LiSr2InGe2 (Pnma): calculated and measured properties

Volume
- expt.: 25.23 Å³/atom (293 K, diffraction)
- calculated, r2SCAN+rVV10: 24.88 Å³/atom
- calculated, r2SCAN meta-GGA: 25.26 Å³/atom